Yb2Zn17 (R-3m): calculated and measured properties

Volume: calculated: r2SCAN 15.51 Å³/atom | expt.: 16.38 Å³/atom (diffraction)